{"formula": "trigonal AlGa4InP6", "sg": "P3m1, no. 156", "xc": "HISS", "lowest zone-centre optic mode frequency (negative when imaginary) [1/cm]": 49.11}
{"formula": "cubic MnPbRhTi", "sg": "F-43m, no. 216", "xc": "DFT (LDA)", "lowest zone-centre optic mode frequency (negative when imaginary) [1/cm]": 182.8}
{"formula": "tetragonal PbSe2", "sg": "P4_2/mnm, no. 136", "xc": "DFT-HSE06", "calculated VBM–CBM gap [eV]": 0.00}
{"formula": "orthorhombic Bi2S3", "case": "under biaxial strain of -0.75% in the (100) plane", "xc": "r²SCAN+D3(BJ)-ATM", "mean atomic volume [Å^3/atom]": 25.0, "measured": "unstrained Bi2S3 (Pnma): volume = 25.11 Å³/atom (diffraction)"}
{"formula": "TiSiC2", "sg": "P3m1", "xc": "DFT-r2SCAN", "calculated smallest valence-to-conduction band gap at the same k-point [eV]": 1.250}
{"formula": "rhombohedral As4Cd3HgSb4", "sg": "R3m, no. 160", "case": "under biaxial strain of +1.5% in the (0001) plane", "xc": "DFT-HSE06", "remark": "doubtful", "energy relative to the unstrained structure [meV/atom]": 2.511}
{"formula": "monoclinic AuS", "sg": "C2/m, no. 12", "case": "-2.25% equibiaxial strain in (100), other strain components zero", "xc": "rev-vdW-DF2", "calculated smallest valence-to-conduction band gap at the same k-point [eV]": 0.919}
{"formula": "trigonal BaGe2Te3", "sg": "P-3m1, no. 164", "xc": "DFT-PBEsol", "bulk elastic modulus [GPa]": 45}
{"formula": "Ba2CuO2F2", "sg": "I4/mmm", "xc": "SevenNet-l3i5 (machine-learned potential)", "mean atomic volume [Å^3/atom]": 16.6}
{"formula": "orthorhombic AlAsIn3Sb3", "sg": "Pmm2, no. 25", "xc": "DFT-PBEsol", "polycrystalline shear modulus in the Voigt-Reuss-Hill approximation [GPa]": 23.12, "E_Hill [GPa]": 59.67, "Voigt-Reuss-Hill Poisson ratio ν_VRH": 0.290, "H_V (empirical estimate) [GPa]": 3.491, "polycrystalline P-wave velocity [km/s]": 3.817, "aggregate shear-wave velocity V_S [km/s]": 2.074}
{"formula": "NbCoPd", "sg": "Imm2", "xc": "DFT-PBEsol", "E_form [eV per atom]": -0.19}
{"formula": "monoclinic MgO2V", "sg": "C2/m, no. 12", "xc": "DFT-HSE06", "largest atomic spin magnetic moment [μB]": 2.348}
{"formula": "tetragonal HfIr2Sc", "sg": "I4/mmm, no. 139", "xc": "DFT-PBEsol", "ρ_0λ averaged over transport directions [10⁻¹⁶ Ω m²]": 12.41, "basal-plane ρλ [10⁻¹⁶ Ω m²]": 25.19, "bulk resistivity × MFP, c direction [10⁻¹⁶ Ω m²]": 6.164, "Voigt-Reuss-Hill Poisson ratio ν_VRH": 0.334, "polycrystalline P-wave velocity [km/s]": 4.479, "aggregate shear-wave velocity V_S [km/s]": 2.235}
{"formula": "WMoRhCu", "sg": "Pmmm", "xc": "DFT-HSE06", "E_form [eV per atom]": 0.16}
{"formula": "tetragonal Be2STe", "sg": "I-42d, no. 122", "xc": "DFT-r2SCAN", "unit cell dimension a [Å]": 5.266, "c [Å]": 10.49, "ρ [g/cm^3]": 4.056, "average nearest-neighbor distance [Å]": 2.216, "minimum distance from S to its nearest neighbors [Å]": 2.145, "longest S–X distance (X = first-shell neighbor) [Å]": 2.145}
{"formula": "Sc2CdIn", "sg": "Fm-3m", "xc": "DFT-PBEsol", "remark": "without LO-TO splitting", "top zone-centre optical mode [1/cm]": 204}